First-principles data

Cu6MoO8 in Pm-3 (-3.6% [110] uniaxial strain) was studied in DFT-r2SCAN, where its volume equals 11 Å³/atom.

InS2Se2Ta2 in Cc (Cc-type order, 71% pairs of dissimilar atoms) was studied in DFT-PBEsol, where its volume equals 23 Å³/atom.

Within DFT-r2SCAN, Co3Fe2Pd2 in R3m is found to have a volume of 13 Å³/atom.

In the lab, C16H4Cl4N4 (P-1) at ambient pressure shows a volume of 12.89 Å³/atom (296 K, diffraction). C16H4Cl4N4 in P-1 (at 1 gigapascals) was studied in r2SCAN+D3(BJ), where its volume equals 12 Å³/atom.

ordered Cd0.75Hg0.25S in Amm2 (+0.75% (010) biaxial strain) was studied in PET-OMAD-S (machine-learned potential), where its volume equals 26 Å³/atom.

GeP6Si2Zn3 in C2 was studied in SevenNet-l3i5 (machine-learned potential), where its volume equals 20 Å³/atom.

As measured, unstrained O2Pu2S (P-3m1) has a volume of 18.13 Å³/atom (diffraction). O2Pu2S in P-3m1 (+0.8% [0001] uniaxial strain) was studied in DFT-r2SCAN, where its volume equals 18 Å³/atom.

Within CHGNet 0.3.0 (machine-learned potential), Co6CuAg in Pmm2 (at 2.5 GPa) is found to have a volume of 12 Å³/atom.